DFT results

We ran r2SCAN meta-GGA on BaAlBO3F2 [P6_3/m, #176] and found that its lowest optical-branch frequency at the BZ center (negative for an imaginary mode) is 77.92 1/cm, its average κL at 300 K is 2.821 W/m·K, its c-axis lattice thermal conductivity at 300 K is 2.441 W/m·K and its average κL at 300 K (isotopically pure) is 2.860 W/m·K.
In the lab, CdO (Fm-3m) shows a formation enthalpy of -258.4 kJ/mol, or -1.339 eV/atom (298 K, Kubaschewski thermochemical tables). When zinc blende CdO is calculated with RPA@r2SCAN, the formation energy is -1.16 eV atom⁻¹.
When TaNi2B2 [I4/mmm, #139] is calculated with DFT-LDA, the theoretical energy band gap is 0.00 eV.
We ran r2SCAN meta-GGA on ScGaO3 [C2/m, #12] and found that its density is 4.434 g/cc, its lattice constant a is 11.49 angstrom, its b is 3.176 angstrom and its lattice parameter β (conventional cell) is 104.3 °.
When AgGaGeO4 [I-4, #82] is calculated with DFT (PBEsol), the elastic stiffness coefficient c33 is 80.23 GPa, the elastic stiffness coefficient c44 is 25.94 GPa, the ν_VRH is 0.369, the longitudinal wave speed cL in a polycrystal is 4.458 km s⁻¹, the vt (polycrystal) is 2.034 km s⁻¹ and the θD^el is 279.1 K.
We ran HSE06 hybrid DFT on In2BiSbS6 [Pmn2_1, #31] and found that its maximum first-shell S–neighbour separation r_max is 3.149 angstrom.
When AgV4GaC2 [P-6m2] is calculated with PET-OMAD-S (machine-learned potential), the elastic stiffness coefficient c44 is 63.49 GPa, the ν_VRH is 0.300, the longitudinal wave speed cL in a polycrystal is 6.130 km s⁻¹, the vt (polycrystal) is 3.274 km s⁻¹ and the θD^el is 477.3 K.
When Cs2Ag2TiS4 [C222] is calculated with DFT-LDA, the lowest optical-branch frequency at the BZ center (negative for an imaginary mode) is 32.26 1/cm.
When Ca3SeC3 [P-6m2, #187] (ε_[0001] = -1.5%, uniaxial) is calculated with B3LYP, the volume is 19.3 Å³/atom.
Experimentally, CuCNS (R3m) has a highest zone-centre phonon of 2173 cm⁻¹ (3-layer polytype, powder, Raman). When 3R β-CuCNS [R3m] is calculated with PET-OMAD-S (machine-learned potential) (remark: without LO-TO splitting), the highest-frequency Γ mode without LO–TO splitting is 2179 1/cm.
Experiment gives unstrained NbN (δ, cubic, Fm-3m) a band gap of 0 eV (a metal, no gap). When NbN [I4_1md, #109] (ε_biax = +2.4% in the (001) plane) is calculated with r2SCAN meta-GGA, the theoretical energy band gap is 0.63 eV.
We ran DFT (PBEsol) on cubic Nb3Sn (ε_[111] = +1%, uniaxial) and found that its lowest optical-branch frequency at the BZ center (negative for an imaginary mode) is 77.30 1/cm.